Calculated properties

compound & space group & experiment & method & remark & theoretical band-gap energy (incl. SOC) [eV] \\
\hline
Sn6Mn6Er & P6/mmm & band gap 0 eV (metallic, no gap) & r2SCAN & 4f levels left out & 0.00 \\
Pd5GaTe & P4/mmm & - & r2SCAN & - & 0.00 \\
SnY4GeN & Cmcm & - & r2SCAN & - & 0.00 \\
Sc2RuSn & P4/mmm & - & r2SCAN & - & 0.00 \\
HfCuAl & P-6m2 & - & r2SCAN & - & 0.00 \\
Pu2YCa3N6 & C2/m & - & r2SCAN & - & 0.00 \\
Sn2AlAu5 & C2/m & - & r2SCAN & - & 0.00 \\
Hf2ZrIr9 & P4/mmm & - & r2SCAN & - & 0.00 \\